Computed values

Task: estimate the HSE06@PBE result for Mg3CdZn2O6 [P3m1] (at a pressure of 2.5 GPa).
Answer: calculated band gap 3.33 eV

Task: estimate the rev-vdW-DF2 result for h-boron nitride ((0001) in-plane biaxial strain of +1%, no out-of-plane cell relaxation).
Answer: energy relative to the unstrained cell 5.714 meV/atom and mean in-plane stress, positive in tension 10.31 GPa

Q: What does r²SCAN give for Ca2MgPbGe2 [P-4m2] (biaxially strained by +1.2% in the (110) plane) (remark: doubtful)?
A: The density of states within about 0.2 eV of the Fermi level is 0.162 states/eV per atom.

Q: What does GGA-PBE give for Ti2PtAl5 [P2] (at the lattice parameters of Ti2NiAl5)?
A: The density of states within about 0.2 eV of the Fermi level is 0.571 states/eV per atom.

Task: estimate the PET-OMat-S (machine-learned potential) result for Zn3InAlO6 [R3m] (at a pressure of 5 GPa).
Answer: volume 12.0 Å³/atom

Task: estimate the revTPSS result for WPt [Pmma].
Answer: formation energy -0.26 eV/atom

Q: What does rev-vdW-DF2 give for PbCdS2 [Cm] (at the lattice parameters of PbCdSe2)?
A: The mean electron effective mass is 0.60 m_e.

Q: What does GGA-PBE give for BaSrHfNbO6 [P4/nmm]?
A: The volume is 14.1 Å³/atom.

Q: What does GGA-PBE give for ScPb2NbO6 [Pmm2] (sheared by +4.5% between the [010] and [001] axes) (remark: doubtful: the cells may differ in a second way, such as a distortion that only some of them made, so their differences needn't come from the stated change)?
A: The energy relative to the unstrained cell is 3.022 meV/atom and the shear stress is 1.864 GPa.

Q: What does GGA-PBEsol give for TaSi5C4Ge2 [P3m1]?
A: The density of states within about 0.4 eV of the Fermi level is 0.291 states/eV per atom.

Task: estimate the PBE+U result for Rb2K4V2O7 [Pc].
Answer: lattice constant a 6.763 Å, lattice constant b 9.347 Å, lattice constant c 11.45 Å and β of the conventional cell 123.3 °

Task: estimate the r2SCAN+rVV10 result for AuBr [P42/ncm].
Answer: lowest optical phonon at the zone centre (negative if imaginary) 21.68 cm⁻¹

Q: What does GGA-PBEsol give for MgCoGeO4 [Imma]?
A: The longest distance from O to its first shell of neighbours is 2.081 Å.

Task: estimate the EAM (force field) result for γ-TiCu.
Answer: volume 14.8 Å³/atom
In the lab, TiCu (P4/nmm) shows a volume of 14.22 Å³/atom (diffraction).

Task: estimate the GGA-PBE result for Cu2ZnSnO4 [P-3m1].
Answer: volume 13.9 Å³/atom

Q: What does HSE06@PBE give for Li2ZrN2 [P-3m1] (+3% uniaxial strain along [11-20])?
A: The calculated band gap is 2.93 eV.

Q: What does SevenNet-0 (machine-learned potential) give for AgNiCu2 [Cm]?
A: The formation energy is 0.14 eV/atom.

Q: What does GGA-PBEsol give for chalcopyrite ZnSiAs2 [I-42d]?
A: The elastic Debye temperature is 364.8 K.
In experiments on it, the Debye temperature is 336 K (chalcopyrite).

Task: estimate the DFT-LDA result for an ultrathin sheet of ZrSnS4 (uniaxial strain εyy = +2%, y in-plane and ⊥ shortest lattice vector).
Answer: ionization energy 6.62 eV

Q: What does HSE06@PBE give for In4Ga2P3As3 [Cm] (under uniaxial strain of -0.75% in the [001] direction)?
A: The calculated band gap is 0.96 eV.

Task: estimate the GGA-PBE result for VW [Cmmm] ((001) in-plane biaxial strain of +2%, no out-of-plane cell relaxation).
Answer: density of states at the Fermi level 0.944 states/eV per atom, mean Fermi velocity 4.776 10⁵ m/s and mean in-plane stress, positive in tension 10.14 GPa

Task: estimate the GGA-PBE result for In3GaS4 [I422] (at 0.5 GPa).
Answer: volume 24.5 Å³/atom

Q: What does MACE-MPA-0+D3(BJ) (machine-learned potential) give for WMoS3Te [P3m1] (biaxially strained by -1.5% in the (0001) plane)?
A: The volume is 18.8 Å³/atom.

Q: What does GGA-PBEsol give for AuSn [Pm-3m]?
A: The volume is 21.1 Å³/atom.
Experimentally, AuSn (P63/mmc) has a volume of 22.35 Å³/atom (diffraction).

Task: estimate the GGA-PBE result for Na2SO [P31m] (-2% biaxial strain in the (0001) plane).
Answer: strain normal to the (0001) plane 1.029 %

Q: What does DFT-LDA give for ZnGeO2 [P4/nmm]?
A: The calculated band gap is 1.15 eV.

Task: estimate the GGA-PBEsol result for BaNbMnSb2 [I-4m2].
Answer: density 6.880 g/cm³, mean distance to the nearest neighbour 2.880 Å, lattice constant a 4.180 Å, lattice constant c 14.61 Å and mean distance from the Sb site to its 4 nearest neighbours 2.720 Å

Task: estimate the GGA-PBE result for InGaNAs [R3m].
Answer: volume 19.7 Å³/atom

Q: What does r2SCAN+D4 give for Te [P3121]?
A: The volume is 34.6 Å³/atom.
Experimentally, it has a volume of 34.00 Å³/atom (diffraction).

Q: What does GGA-PBE give for Sb2FeNiS2 [Pm] (remark: doubtful)?
A: The density of states within about 0.2 eV of the Fermi level is 0.681 states/eV per atom.

Task: estimate the HSE06@PBE result for B3NP2 [Imm2].
Answer: calculated band gap 1.47 eV

Task: estimate the GGA-PBEsol result for TiNbN2 [R-3m].
Answer: formation energy -1.59 eV/atom